{"compound": "monoclinic Na₂AgTiF₇", "space_group": "Cm", "method": "evGW@r²SCAN", "theoretical bandgap [eV]": 7.73}
{"compound": "rhombohedral InAl₄SbAs₄", "space_group": "R3m", "system": "(112̄0) plane strained biaxially by +1%, remaining dimensions unchanged", "method": "TASK", "theoretical bandgap [eV]": 1.72}
{"compound": "tetragonal MgZnO₂", "space_group": "P4̄m2", "system": "pressurized to 15 GPa", "experiment": "MgZnO2 (alloy, P63mc): band gap 4.5 eV (film)", "method": "HSE06", "theoretical bandgap [eV]": 4.03}
{"compound": "tetragonal Li₅PS", "space_group": "P4/mmm", "system": "+1.6% [001] uniaxial strain, lateral dimensions fixed", "method": "DSH", "theoretical bandgap [eV]": 2.51}